formula, space group, system, method, remark, result, measured
LaZnSi, P-6m2, -, r2SCAN+SOC, -, density of states within about 0.2 eV of the Fermi energy 0.674 states/eV per atom; avg. Fermi velocity vF 3.412 10⁵ m/s, -
HfZr2Ga2, P4/mbm, "Sn substituting for Ga, 1 in 12", DFT-HSE06, -, energy of substitution 0.04 eV, -
In3Ga4P6As, Imm2, "silicon at the phosphorus position (site 3 of 6), 1/12 substitution", TM, doubtful: it includes the strain energy of another functional's geometry, energy of substitution 1.68 eV, -
Ba2Ir3O8, C2/m, "N substituting for O (site 2 of 3), 1 in 16", DFT-HSE06, "doubtful: the average over energy may be far from the value at the Fermi level itself, and can even change the other way", density of states within about 0.4 eV of the Fermi energy 0.188 states/eV per atom, -
TiV5Sn2, P-4m2, "tantalum at the titanium position, 1/4 substitution", DFT-r2SCAN, -, density of states within about 0.4 eV of the Fermi energy 1.277 states/eV per atom, -
Ti2WGe2, P4/mbm, -, r2SCAN+SOC, -, density of states within about 0.4 eV of the Fermi energy 0.398 states/eV per atom, -
C-type lutetium pyrosilicate, -, -, HISS, -, calculated largest energy gap near the Fermi level 7.466 eV; calculated ε(lowest unoccupied) − ε(highest occupied) 7.466 eV, "optical gap 7.15 eV (10 K, exciton peak in synchrotron VUV luminescence excitation)"
MgCd2HgS4, Pm, "neutral magnesium antisite on the cadmium site (site 1 of 2), cell size N_atoms = 32", DFT-r2SCAN, -, calculated largest energy gap near the Fermi level 1.621 eV; calculated ε(lowest unoccupied) − ε(highest occupied) 1.621 eV, -
MnAu3, I4/mmm, "(100) surface, film thickness 6.0 Å", DFT-PBEsol, doubtful, DOS spin polarization near EF -27.62 %, -
La2Pd4Sn3Ge, C222, "magnesium at the tin position (4-fold site), 1/9 substitution", DFT-HSE06, -, energy of substitution 0.08 eV, -
Ag4Cu, P4/nmm, "(101) surface, film thickness 11.3 Å", PET-OMat-S (machine-learned potential), -, surface energy per unit area 0.92 J m-2, -
TaRu3Si2, P4/mmm, "(101) surface, 11.1 Å film", PET-OMat-S (machine-learned potential), -, surface energy per unit area 2.37 J m-2, -